Computed values

Task: estimate the GGA-PBEsol result for tetragonal strontium gallium oxide Sr3Ga2O6 in I4/mmm.
Answer: long-wavelength refractive index (mean over directions) 2.052 and birefringence (extraordinary less ordinary index) -0.100

Task: estimate the GGA-PBEsol result for tetragonal potassium rubidium strontium arsenide KRb3Sr4As4 in I4mm.
Answer: mean electron mass 0.22 m_e

Q: What does r²SCAN give for Y4LiZn in P4/mmm?
A: The volume is 27.3 Å³/atom.

Task: estimate the PET-OMat-S (machine-learned potential) result for SnSi13 in R3m.
Answer: volume 21.3 Å³/atom

Task: estimate the LAK result for hexagonal titanium sulfide Ti2S in P63/mmc (lattice fixed to that of Hf2S).
Answer: density of states within about 0.2 eV of the Fermi level 0.939 states/eV per atom

Q: What does BEEF-vdW give for orthorhombic intermetallic Ba2Cu3Ga in Pmm2?
A: The volume is 26.7 Å³/atom.

Task: estimate the GGA-PBEsol result for hexagonal niobium palladium germanide NbPdGe in P-62m (remark: doubtful).
Answer: phonon-limited resistivity at 300 K 228.3 μΩ cm

Task: estimate the PET-MAD-S 1.6 (machine-learned potential) result for hexagonal Ca1 Cl1 N1 Sr1 in P63mc.
Answer: lowest optical phonon at the zone centre (negative if imaginary) 52.21 cm⁻¹

Q: What does r²SCAN give for rhombohedral magnesium lead tin sulfide Mg2Pb2SnS5 in R3m (+1.2% [0001] uniaxial strain)?
A: The energy relative to the unstrained cell is 0.845 meV/atom and the uniaxial stress, positive in tension is 1.001 GPa.

Q: What does vdW-DF-C09 give for cubic barium zirconium lead oxide Ba2ZrPbO6 in Fm-3m (-1% [111] uniaxial strain)?
A: The calculated smallest direct gap is 2.000 eV.

Task: estimate the r2SCAN+D3(BJ)-ATM result for LuGaAl2S6 in R3m.
Answer: calculated smallest direct gap 1.679 eV

Task: estimate the GGA-PBEsol result for rhombohedral calcium bismuth bromide Ca2BiBr in R-3m (+2% [0001] uniaxial strain) (remark: without LO-TO splitting).
Answer: top optical phonon 196 cm-1

Q: What does PET-OMat-S (machine-learned potential) give for TiNbPtAl5 in Pmm2?
A: The shear modulus (Hill average) is 73.42 GPa, the Young's modulus (Hill average) is 184.1 GPa, the Poisson's ratio (Hill average) is 0.254, the longitudinal speed of sound in a polycrystal is 6.015 km/s, the transverse speed of sound in a polycrystal is 3.454 km/s and the elastic Debye temperature is 454.4 K.

Task: estimate the LC-ωPBE result for pirquitasite (Ag2ZnSnS4) in I-4 (under 2 GPa pressure).
Answer: calculated band gap 6.80 eV

Task: estimate the r²SCAN result for trigonal Ge1 Si4 Sn1 in P3m1 (under 4 GPa pressure).
Answer: lattice constant a 3.940 Å, lattice constant c 9.706 Å, density 3.865 g/cm³, mean distance to the nearest neighbour 2.376 Å, shortest distance from Ge to its first shell of neighbours 2.378 Å and longest distance from Ge to its first shell of neighbours 2.399 Å

Task: estimate the SevenNet-0 (machine-learned potential) result for tetragonal Ge1 Mo2 Si1 Ta2 in P4mm (remark: doubtful: the cell is unstable against strain in DFT).
Answer: elastic constant C11 233.9 GPa, elastic constant C12 236.0 GPa, elastic constant C13 196.8 GPa, elastic constant C33 399.2 GPa and elastic constant C44 43.22 GPa

Task: estimate the r2SCAN+SOC result for MnCo3Al2 in P4/mmm.
Answer: density of states within about 0.4 eV of the Fermi level 0.578 states/eV per atom, largest spin moment on one atom 3.208 μB and largest orbital moment on one atom, in size 0.023 μB

Q: What does r²SCAN give for Ni3PdAg in C2/c?
A: The lowest optical phonon at the zone centre (negative if imaginary) is 69.48 cm⁻¹.

Q: What does GGA-PBEsol give for tetragonal intermetallic LaMgAg in I4/mmm?
A: The bulk modulus is 48 GPa.

Q: What does HSE give for triclinic As1 Ga2 P1 S6 Se2 in P1 (remark: doubtful: it includes the strain energy of another functional's geometry)?
A: The energy of mixing from GaAsS3Se and GaPS3Se in the P1 structure is 0.765 meV/atom.

Task: estimate the HSE result for P-Ti3AlC (+1.2% biaxial strain parallel to (001)).
Answer: volume 14.5 Å³/atom

Task: estimate the r2SCAN+SOC result for rhombohedral cesium yttrium indium iodide CsYIn2I6 in R3.
Answer: calculated band gap 2.49 eV

Task: estimate the HSE result for Y3TaO7 in C2221.
Answer: volume 13.3 Å³/atom
Experimentally, it has a volume of 13.17 Å³/atom (diffraction).

Task: estimate the PET-OMat-S (machine-learned potential) result for tetragonal calcium lead sulfide CaPb4S5 in I4/m.
Answer: shear modulus (Hill average) 28.23 GPa, Young's modulus (Hill average) 71.94 GPa, elastic constant C11 110.5 GPa, elastic constant C12 29.98 GPa, elastic constant C13 17.72 GPa and elastic constant C33 126.2 GPa

Q: What does HSE06+BSE give for orthorhombic B1 S1 in Fmm2?
A: The binding energy of the lowest direct exciton is 0.364 eV, the energy of the lowest bright exciton is 3.803 eV and the refractive index at 589 nm with excitons is 2.616.

Task: estimate the PET-OMAD-S (machine-learned potential) result for triclinic Os1 Sb4 Si4 in P1.
Answer: lowest optical phonon at the zone centre (negative if imaginary) 96.23 cm⁻¹

Q: What does r2SCAN+SOC give for monoclinic Cd3 Si2 Sn2 Sr2 Zn1 in C2?
A: The density of states within about 0.2 eV of the Fermi level is 0.219 states/eV per atom.

Task: estimate the GGA-PBEsol result for monoclinic barium silver titanium fluoride BaAg2TiF8 in P2/m.
Answer: volume 15.7 Å³/atom

Task: estimate the PET-OMat-S (machine-learned potential) result for tetragonal Br4 Cl2 Cs2 Te1 in I4/mmm (remark: without LO-TO splitting).
Answer: top optical phonon 241 cm-1

Q: What does GGA-PBEsol give for ilmenite-type MnSnO3 (remark: not the ground state)?
A: The volume is 11.9 Å³/atom.
Experimentally, it has a volume of 12.02 Å³/atom (diffraction).

Task: estimate the PET-OMat-S (machine-learned potential) result for hawleyite (CdS) (strained +4.5% in shear between [110] and [001]).
Answer: energy relative to the unstrained cell 4.351 meV/atom and shear stress 1.172 GPa

Q: What does GGA-PBEsol give for BaMgBiF in P4/nmm (-2% biaxial strain in the (001) plane)?
A: The lowest optical phonon at the zone centre (negative if imaginary) is 62.00 cm⁻¹.